The (100) surface plane of CdSnO3 (space group Pnma) (11.2-Å-thick slab) was studied in r²SCAN+rVV10, where its electron affinity equals 5.2 eV.
Phosphorus on the nitrogen site in Co8N (space group Fm-3m) (1-in-4 replacement) was studied in DFT (r2SCAN), where its density of states within about 0.4 eV of the Fermi level equals 0.874 states/eV per atom, its spin polarisation near the Fermi level equals -67.45 %, its net spin moment of the cell equals 54.17 μB and its largest spin moment on one atom equals 2.105 μB.
Within r²SCAN0, Cu2CdGeS2Te2 (space group Fmm2) is found to have a calculated widest gap near the Fermi level of 1.619 eV and a calculated gap between filled and empty levels of 1.619 eV.
Within DFT (r2SCAN), the (100) surface plane of CsCuF3 (space group P4/mbm) (12.9-Å-thick slab) (remark: doubtful) is found to have a net magnetic moment of 0.2 μB/atom.
The (110) surface plane of Zr2Co3Si4 (space group Cmce) (9.6-Å-thick slab) was studied in DFT (LDA), where its work function equals 4.6 eV.
Ti6VRh5 (space group Cmmm) was studied in PBEsol+DMFT, where its largest lasting moment of a d shell in the paramagnet equals 0.158 μB, its largest instantaneous moment of a d shell equals 1.859 μB and its mass enhancement of the quasiparticles equals 1.176.
Within PET-OMat-S (machine-learned potential), the (100) surface plane of FeNbGe2 (space group P4/nmm) (5.4-Å-thick slab) is found to have a surface energy of 1.8 J/m2.
Within DFT-PBEsol, the (001) surface plane of Sc2GeTe4 (space group P-1) (19.2-Å-thick slab) is found to have a surface energy of 0.9 J/m2.
A film, in (11-20) orientation, of ordered Hg0.5Zn0.5S (about 8 Å thick, orientation given in the ordered crystal's axes, with tellurium in place of the outermost sulfur) was studied in MS-B86bl, where its ionization energy equals 5.4 eV.
The (001) surface plane of Mg4Co (space group C2/c) (3.9-Å-thick slab) was studied in hybrid DFT (HSE06) (remark: doubtful: it includes the strain energy of another functional's geometry), where its surface energy equals 0.8 J/m2.
Within DFT (r2SCAN), HfNiSi3 (space group Cmmm) is found to have a density of states within about 0.2 eV of the Fermi level of 0.189 states/eV per atom.
A neutral phosphorus vacancy defect in ordered AlP0.5As0.5 (space group Pca2_1) (simulation box of 32 atoms) was studied in DFT-PBEsol (remark: doubtful), where its net spin moment of the cell equals 0.172 μB and its largest spin moment on one atom equals 0.017 μB.
Within DFT-PBEsol, ordered In0.75Ga0.25P0.5Sb0.5 (space group P3m1) is found to have an elastic constant C33 of 110.4 GPa, an elastic constant C44 of 22.12 GPa, a Poisson's ratio (Hill average) of 0.294 and a Vickers hardness (empirical estimate) of 3.928 GPa.
The (100) surface plane of SrS3 (space group P-42_1m) (16.6-Å-thick slab) was studied in mBEEF, where its ionization energy equals 5.7 eV.
Within PET-MAD-S 1.6+D3(BJ) (machine-learned potential), CsKS (space group P4/nmm) is found to have a volume of 35 Å³/atom.
Silicon on the arsenic site in Li4SrAs2 (space group R-3m) (1-in-14 replacement) was studied in PET-OMat-S+D3(BJ) (machine-learned potential), where its substitution energy equals 2.5 eV.
Cu substituting for In in In2S3 (space group R-3c) (1 in 12) was studied in DFT-PBEsol, where its net spin moment of the cell equals 2 μB and its largest spin moment on one atom equals 0.502 μB.
Phosphorus on the oxygen site in cubic ZnO2 (1-in-32 replacement) was studied in r²SCAN+D4, where its calculated widest gap near the Fermi level equals 2.022 eV and its calculated gap between filled and empty levels equals 0.000 eV. Experiment gives ZnO2 (Pa-3) a band gap of 4.6 eV (nanostructure, optical absorption).
Within EAM (force field), Ti2W10AlCu3 (space group Fmm2) is found to have a volume of 16 Å³/atom.
The (100) surface plane of Zn2Sn2GeO8 (space group C2/m) (5.2-Å-thick slab) was studied in HSE06@PBE, where its electron affinity equals 4.6 eV.
Nb3Ir5 (space group Amm2) was studied in revTPSS, where its calculated band gap equals 0.0 eV.
Palladium on the rhodium site in MgZrRh (space group Pnma) (1-in-8 replacement) was studied in DFT-PBEsol, where its substitution energy equals 0.1 eV.
Within BEEF-vdW, MnRh3Pt (space group P2_1/m) (remark: not the ground state; doubtful: it includes the strain energy of another functional's geometry) is found to have a formation energy of -0.1 eV/atom.
A neutral tantalum vacancy defect (next to 2 Mo and 6 W) in Ta6W5Mo (space group Immm) (relative to the pure elements, supercell of 24 atoms) was studied in hybrid DFT (HSE06) (remark: doubtful: it includes the strain energy of another functional's geometry), where its formation energy equals 5.6 eV.
Within DFT-PBEsol, bismuth on the tantalum site in Ba3Ta4O12 (space group Im-3m) (1-in-8 replacement) is found to have a density of states within about 0.4 eV of the Fermi level of 0.090 states/eV per atom.
RhNi3 (space group I4/mmm) was studied in SevenNet-l3i5 (machine-learned potential) (remark: without LO-TO splitting), where its highest zone-center phonon frequency equals 260 cm-1.
Within MACE-MPA-0+D3(BJ) (machine-learned potential), the (100) surface plane of BaCaPb (space group P4/nmm) (10.5-Å-thick slab) is found to have a surface energy of 0.7 J/m2.
Within r²SCAN+rVV10, a neutral Cu interstitial in H2CuFe2As2O10 (space group P-1) (34-atom cell) (remark: not the ground state) is found to have a net spin moment of the cell of 21 μB and a largest spin moment on one atom of 3.975 μB.
ordered YSc0.5In0.5N2 (space group Pmm2) was studied in HSEsol, where its calculated smallest direct gap equals 1.502 eV.
Within DFT (r2SCAN), rock salt PuSb is found to have a volume of 31 Å³/atom. In the lab, it shows a volume of 30.15 Å³/atom (diffraction).
Within DFT (r2SCAN), the (100) surface of SrHg2In2 (space group I4/mmm) (6.9 Å film) is found to have a work function of 3.7 eV.
KNa2Au3P2 (space group R-3m) was studied in DFT-PBEsol, where its shear modulus (Hill average) equals 14.55 GPa, its Young's modulus (Hill average) equals 38.51 GPa, its elastic constant C11 equals 52.50 GPa, its elastic constant C12 equals 26.62 GPa, its elastic constant C13 equals 24.88 GPa and its elastic constant C33 equals 71.03 GPa.